Simulation summary

Task: estimate the PBEsol result for orthorhombic CuAuBrI (Pmm2).
Answer: volume 27.0 Å³ per atom

Q: What does PBEsol give for hexagonal YNb intermetallic (P-6m2)?
A: The volume is 22.5 Å³ per atom.

Q: What does LDA give for monoclinic In3Ga3S2Se4 (Cm) (-3% uniaxial strain along [100])?
A: The volume is 24.4 Å³ per atom.

Q: What does LDA give for rhombohedral scandium zinc aluminum oxide ScZnAlO4 (R3m) (+0.75% biaxial strain in the (0001) plane)?
A: The volume is 10.6 Å³ per atom.

Q: What does GFN1-xTB (tight binding) give for monoclinic Al8P7As (Cm)?
A: The volume is 21.4 Å³ per atom.

Experimentally, CdSe (P63mc) has a volume of 28.05 Å³/atom (diffraction).
Task: estimate the PBE result for hexagonal cadmium selenide CdSe (P63/mmc).
Answer: volume 28.2 Å³ per atom

Task: estimate the MACE-MPA-0 (machine-learned potential) result for rhombohedral molybdenum manganese selenide Mo6MnSe8 (R-3).
Answer: volume 20.3 Å³ per atom

Q: What does r²SCAN give for trigonal Al2BN3 (P3m1) (at 2 GPa)?
A: The volume is 8.9 Å³ per atom.

Q: What does PBE give for monoclinic TiSi3O8 (P2/m)?
A: The volume is 8.7 Å³ per atom.

Task: estimate the PBE result for monoclinic Nb2AsP (Pc).
Answer: volume 16.8 Å³ per atom

As measured, GaN (P63mc) has a volume of 11.52 Å³/atom (diffraction).
Q: What does PBE give for zinc blende GaN?
A: The volume is 11.8 Å³ per atom.

Task: estimate the PBEsol result for monoclinic indium copper oxide InCu7O4 (P2/m).
Answer: volume 13.7 Å³ per atom

Q: What does GFN1-xTB (tight binding) give for rhombohedral tin germanide SnGe7 (R3m) (-1.5% biaxial strain in the (0001) plane)?
A: The volume is 24.8 Å³ per atom.

As measured, Nb (Im-3m) has a volume of 18.07 Å³/atom (diffraction).
Task: estimate the PBE result for bcc Nb.
Answer: volume 18.1 Å³ per atom

Q: What does rev-vdW-DF2 give for rhombohedral barium zirconium oxide BaZrO2 (R3m) (-3% uniaxial strain along [0001])?
A: The volume is 20.3 Å³ per atom.

Q: What does PET-MAD-S 1.6 (machine-learned potential) give for In5BN6 (P3m1)?
A: The volume is 14.1 Å³ per atom.

In the lab, Ti3Al (P63/mmc) shows a volume of 16.72 Å³/atom (300 K, diffraction).
Task: estimate the MACE-MPA-0 (machine-learned potential) result for L12 Ti3Al.
Answer: volume 16.6 Å³ per atom

Q: What does SCAN give for orthorhombic ZnHgSSe (Pmm2) (+3% biaxial strain in the (001) plane)?
A: The volume is 24.4 Å³ per atom.

Experiment gives Au3Cd (P4/mmm) a volume of 17.46 Å³/atom (diffraction).
Q: What does r²SCAN give for Au3Cd (Fm-3m)?
A: The volume is 18.2 Å³ per atom.

Q: What does PBE give for CuAu-ordered Ga2AsP (P-4m2)?
A: The volume is 22.3 Å³ per atom.

Task: estimate the PBE result for orthorhombic Sn2GeSiO8 (Pmmm) (-1.6% uniaxial strain along [100]).
Answer: volume 10.8 Å³ per atom

Q: What does PET-OMat-S (machine-learned potential) give for L10 PdNi?
A: The volume is 13.2 Å³ per atom.

Q: What does rev-vdW-DF2 give for Ge2Ga2Te5 (P-3m1) (+2.4% biaxial strain in the (0001) plane)?
A: The volume is 27.5 Å³ per atom.

In the lab, LiRuIn2 (Fm-3m) shows a volume of 16.69 Å³/atom (diffraction).
Q: What does PET-OMat-S (machine-learned potential) give for cubic LiRuIn2 intermetallic (Fm-3m)?
A: The volume is 17.4 Å³ per atom.